Q: What does r2SCAN give for CaZrO2 in R-3m, No. 166?
A: The volumetric mass density is 5.41 g/cm3, the energy relative to competing phases is 235 meV atom⁻¹, the cohesive energy is 6.20 eV per atom and the N(E_F) is 0.20 per eV per atom.

Task: estimate the HSE06 result for ordered Sr0.5Ca0.5O2 in P2/c, No. 13.
Answer: net magnetic moment μ 0.00 Bohr magnetons per atom

Q: What does r2SCAN give for Rb3Lu2(AsO4)3 in C2/c?
A: The volumetric mass density is 5.53 g/cm3, the energy relative to competing phases is 31 meV atom⁻¹ and the cohesive energy is 4.97 eV per atom.

Task: estimate the HSE06 result for AuPO4 in C2/c, No. 15.
Answer: computed bandgap energy 3.67 eV

Q: What does r²SCAN+rVV10 give for K3NaBaSb2 in R3m, No. 160?
A: The E_f is -0.72 eV per atom.

Q: What does r²SCAN+rVV10 give for Ag2ScGaF12 in P-1, No. 2?
A: The volumetric mass density is 4.51 g/cm3, the energy relative to competing phases is 25 meV atom⁻¹ and the cohesive energy is 3.89 eV per atom.

Q: What does r²SCAN+rVV10 give for SnO in Iba2, No. 45?
A: The m_h* along the heaviest direction is 2.02 m₀, the hole density-of-states effective mass is 1.06 m₀, the vertical energy spacing from the valence band edge to the next band below is 0.73 eV and the minimum energy spacing between the highest and second-highest valence bands near the band edge is 0.66 eV.

Q: What does r²SCAN+rVV10 give for Na3Y4Ir2I6 in Pm?
A: The plasma frequency anisotropy ω_p,mid/ω_p,min is 8.1.

Task: estimate the r2SCAN result for Sc3Rh4In in Im-3m, No. 229.
Answer: V/N 16.4 Å3/atom

Task: estimate the r2SCAN result for Sr3Ir4In4 in I-43m, No. 217.
Answer: volumetric mass density 9.13 g/cm3, cohesive energy 4.40 eV per atom and N(E_F) 0.62 per eV per atom

Task: estimate the r²SCAN with independent particles and HSE06's gap, at long wavelengths result for Ba2InAlO5 in P63/mmc, No. 194.
Answer: zero-frequency birefringence at the independent-particle level 0.046 and n(0) (IPA) 1.84

Task: estimate the r2SCAN result for SrSnSeS in I-4m2, No. 119.
Answer: computed Kane energy at the minimum direct band gap 3.34 eV and computed absorption onset relative to the band gap 0.05 eV

Task: estimate the r²SCAN+rVV10 result for PbInCl3 in R3c, No. 161 (remark: without LO-TO splitting).
Answer: highest phonon wavenumber at q = 0 (without LO–TO splitting) 237 cm^-1

Task: estimate the PET-OMat, Reuss's bound at 300 K (on a structure that the potential relaxed and DFT didn't) result for NiAs2O6 in P-31m, No. 162.
Answer: K_R (300 K, MLIP) 127 GPa

Task: estimate the r²SCAN+D4 result for ZrGe2F6 in C2/m, No. 12.
Answer: V/N 15.9 Å3/atom

Q: What does PBEsol with the coupling to phonons give for MoBeB in P-6m2, No. 187?
A: The electronic heat capacity coefficient γ_el is 2.81 mJ/(mol K²).

Q: What does PBEsol give for NaBa2O in I4/mcm, No. 140?
A: The V/N is 42.3 Å3/atom.

Task: estimate the r²SCAN+rVV10 with independent particles and HSE06's gap result for Cs2Br5Cl in P21/m.
Answer: high-frequency dielectric constant ε_∞ in the independent-particle approximation 4.02, constringence 9.7, polarization-dependent absorption edge shift 0.32 eV and absorption coefficient at 589 nm 0.00 per μm

Task: estimate the rev-vdW-DF2 result for CaCu2O3 in Pmmn, No. 59.
Answer: V/N 12.3 Å3/atom

Task: estimate the r2SCAN result for La3Ge2Cl in Immm, No. 71.
Answer: volumetric mass density 5.55 g/cm3, energy relative to competing phases -15 meV atom⁻¹ and N(E_F) 0.18 per eV per atom

Task: estimate the r²SCAN+rVV10 result for Hg2GeO4 in Fddd, No. 70.
Answer: E_f -1.05 eV per atom

Q: What does HSE06 give for BaSbO2Cl in Cmcm, No. 63?
A: The computed bandgap energy is 3.98 eV.

Task: estimate the PBEsol result for ScZrMo2C4 in P-3m1.
Answer: V/N 11.0 Å3/atom

Task: estimate the r2SCAN result for KZnScTe3 in Cmcm.
Answer: high-frequency dielectric constant 7.16, lowest optical phonon frequency 37 cm^-1, highest optical phonon frequency for q → 0 including the nonanalytic term 245 cm^-1, maximum principal-axis Born charge Z* for Sc 4.96 e and greatest of the three principal refractive indices 2.88

Q: What does r²SCAN+D4 give for ZnNbOCl4 in Cm, No. 8?
A: The V/N is 22.1 Å3/atom.

Q: What does r2SCAN give for beta-cristobalite SiO2 in I-42d, No. 122?
A: The net magnetic moment μ is 0.00 Bohr magnetons per atom.

Q: What does PBEsol give for Li2CaMg2Tl5 in P4/mmm, No. 123 (wavelength: 300, thickness: 10)?
A: The smallest eigenvalue of the plasma frequency tensor is 5.87 eV, the ω_p,mid/ω_p,max (principal values) is 1, the reflectance at 300 nm is 68 %, the localised surface plasmon Q factor (−ε_1/ε_2) for 300 nm light is 1.49, the L* colour parameter is 91 and the a* is 5.

Q: What does r2SCAN give for 1T-RhTe2 in P-3m1, No. 164?
A: The V/N is 24.7 Å3/atom.
As measured, RhTe2 (Pa-3) has a volume of 22.27 Å³/atom (diffraction).

Q: What does phonons alone in r²SCAN, at 300 K give for Na3Ba2N in P-3m1, No. 164?
A: The electron mean free path λ at room temperature (r2SCAN) is 14.2 nm.

Task: estimate the r²SCANh result for Ca3AsCl3 in Pm-3m.
Answer: E_f -2.34 eV per atom

Q: What does r2SCAN give for Mg2Pt4Si in P4/mmm?
A: The volumetric mass density is 13.11 g/cm3, the cohesive energy is 5.21 eV per atom and the N(E_F) is 0.251 per eV per atom.

Q: What does r2SCAN give for LaMgCuSb2 in P3m1, No. 156?
A: The net magnetic moment μ is 0.00 Bohr magnetons per atom.